orthorhombic ordered ZrI₂.₅Cl₀.₅ [Amm2]
functional: DFT-HSE06
calculated Eg (direct): 0.98 eV
calculated SOC-corrected band gap: 0.71 eV
calculated smallest direct gap including spin–orbit coupling (SOC): 0.97 eV

ScGeF7 [P21/m]
functional: DFT-HSE06
calculated Eg (direct): 8.00 eV
calculated SOC-corrected band gap: 7.90 eV

Dion–Jacobson Nb₃Ba₂CsO₁₀
functional: DFT-HSE06
calculated Eg (direct): 3.20 eV
calculated SOC-corrected band gap: 2.77 eV
experiment: optical gap 3.25 eV (with about 10% of Ba₃Nb₅O₁₅ in the sample, at an unstated temperature, by diffuse reflectance, on a powder)

hexagonal PrCsS₂ [P6₃/mmc]
functional: DFT-HSE06
remark: 4f levels left out
calculated Eg (direct): 3.46 eV